{"formula": "MgCdZn2Se4", "sg": "I-42m", "case": "neutral Cd vacancy", "xc": "r2SCAN+rVV10", "change in net spin moment caused by a single vacancy [μ_B]": 0.00}
{"formula": "PdAs2 (palladium diarsenide)", "sg": "Pa-3, #205", "xc": "r2SCAN+rVV10", "atomic volume [A^3/atom]": 18.1, "experimental value": "volume 17.81 Å³/atom (diffraction)"}
{"formula": "hafnium zirconium boride (Hf2ZrB6)", "sg": "P6/mmm, #191", "case": "dilute Cu impurity", "xc": "r2SCAN", "Cu solution enthalpy [eV]": 0.86, "copper solution energy E_sol at saturation [eV]": 1.12, "V(cell with one Cu solute) − V(pristine cell) [Å^3]": 9.4, "solution enthalpy difference (at saturation minus from the element) [eV]": 0.26}
{"formula": "potassium zinc selenide (K2ZnSe2)", "sg": "Ibam, #72", "xc": "HSE06", "computed direct gap E_g^dir [eV]": 3.21, "experimental value": "band gap 3.4 eV (powder, diffuse reflectance)"}
{"formula": "Li2Ga3SbO8", "sg": "P4332, #212", "xc": "r2SCAN", "magnetic moment per atom [μB/atom]": 0.00}
{"formula": "tantalum aluminum carbide (Ta3AlC)", "sg": "Cmcm, #63", "case": "S_i", "xc": "r2SCAN", "S binding energy (one added atom) [eV]": -2.75, "volume change on inserting one S atom [Å^3]": 18.8, "change in total magnetic moment of the cell on adding one S atom [μ_B]": 0.00}
{"formula": "Ba4(CN2)N2", "sg": "Pnma", "xc": "r2SCAN", "shear modulus μ [GPa]": 16, "elastic modulus (E) [GPa]": 42}
{"formula": "MgP2", "sg": "Pna21", "xc": "HSEsol", "computed direct gap E_g^dir [eV]": 2.23, "crystallographic density D_x [g/cm³]": 2.10, "energy above the convex hull of competing phases [meV/atom]": 73}
{"formula": "K2HfSe3", "sg": "C2/m", "xc": "r2SCAN+rVV10", "crystallographic density D_x [g/cm³]": 4.91, "energy above the convex hull of competing phases [meV/atom]": -56, "E_coh per atom [eV per atom]": 4.34}
{"formula": "α-Al4SiC4", "case": "Co_i", "xc": "r2SCAN, against HSE06's band edges", "donor depth below E_c [eV]": 0.85, "acceptor energy level E_A measured from the top of the valence band [eV]": 1.53, "depth of the defect's deepest level from the nearer band edge [eV]": 0.85}
{"formula": "CaIn2O4 (calcium indium oxide)", "sg": "Fd-3m, #227", "case": "(100) surface", "xc": "r2SCAN+rVV10", "EA (semi-local DFT) [eV]": 3.21, "ionization potential (semilocal DFT) [eV]": 5.83}
{"formula": "CdInPSe", "sg": "R3m", "xc": "DD-r2SCANH with spin-orbit coupling", "DD-r2SCANH minimum direct gap minus fundamental gap [eV]": 0.00}
{"formula": "hexagonal cadmium monosulfide", "xc": "r2SCAN", "r2SCAN electronic dielectric constant": 5.39, "experimental value": "electronic permittivity 5.31 (wurtzite)"}
{"formula": "WMoO6", "sg": "Amm2", "case": "Ta on Mo's site", "xc": "r2SCAN, against HSE06's band edges", "donor depth below E_c [eV]": 1.65, "acceptor energy level E_A measured from the top of the valence band [eV]": 1.08, "depth of the defect's deepest level from the nearer band edge [eV]": 1.08}
{"formula": "Y3Ir3Al intermetallic", "sg": "Cmcm, #63", "case": "(021) surface", "xc": "r2SCAN", "surface energy [J m-2]": 1.40}
{"formula": "AuIn intermetallic", "sg": "Pnma, #62", "xc": "r2SCAN", "atomic volume [A^3/atom]": 21.3}
{"formula": "barium cadmium vanadium oxide (BaCd2V2O8)", "sg": "P-3, #147", "xc": "r2SCAN+U", "compression modulus [GPa]": 63}
{"formula": "antiferroelectric lead(II) zirconate", "xc": "HSE06, of the electrons alone, at long wavelengths", "optical birefringence": 0.047, "refractive index": 2.290, "experimental value": "refractive index 2.2 (at 589 nm, greatest principal value)"}
{"formula": "orthorhombic praseodymium scandium oxide", "xc": "r2SCAN", "crystallographic density D_x [g/cm³]": 5.92, "energy above the convex hull of competing phases [meV/atom]": -59, "experimental value": "density 5.965 g/cm³ (perovskite, from unit-cell volume)"}
{"formula": "gallium sulfide (Ga6S7)", "sg": "P21/m, #11", "xc": "r2SCAN+rVV10", "crystallographic density D_x [g/cm³]": 4.37, "energy above the convex hull of competing phases [meV/atom]": 162, "E_coh per atom [eV per atom]": 3.68}
{"formula": "copper magnesium gallium telluride (CuMgGaTe3)", "sg": "Cm, #8", "xc": "a fit to the RPA's screening (on r2SCAN's bands)", "range-separation parameter [Å⁻¹]": 1.14}
{"formula": "HgZn2S3", "sg": "Cc", "case": "face: (0 1 0), atoms: as cut", "xc": "a search for surface states (r2SCAN+rVV10)", "computed total in-gap energy width of surface states [eV]": 0.19, "computed in-gap extent of occupied surface states above the bulk VBM [eV]": 0.01, "computed in-gap extent of unoccupied surface states below the bulk CBM [eV]": 0.18}
{"formula": "Mn14FeGa", "sg": "Cmmm", "xc": "r2SCAN", "largest atomic magnetic moment [μ_B]": 3.83, "saturation magnetic polarisation J_s [T]": 0.40, "magnitude of the spin polarisation of the Fermi-level density of states [%]": 18}
{"formula": "platinum titanium oxide (PtTiO4)", "sg": "Cmmm, #65", "xc": "HSE06", "formation energy from the elements [eV per atom]": -1.83}